Calculated properties

r²SCAN run on monoclinic V₄Rb₂O₉ (C2/m) finished: volume per atom = 16.5 Å3/atom
r²SCAN+rVV10 run on monoclinic Ba(OH)₂·H₂O (Pm) finished: volume per atom = 10.3 Å3/atom
r²SCAN run on Ni2HgBi2Sb (P63/mmc), no spin finished: volume per atom = 23.5 Å3/atom
r²SCAN+U run on cubic MoKRb₂F₆ (Fm3̄m) finished: volume per atom = 18.8 Å3/atom [measured: volume = 17.69 Å³/atom (diffraction)]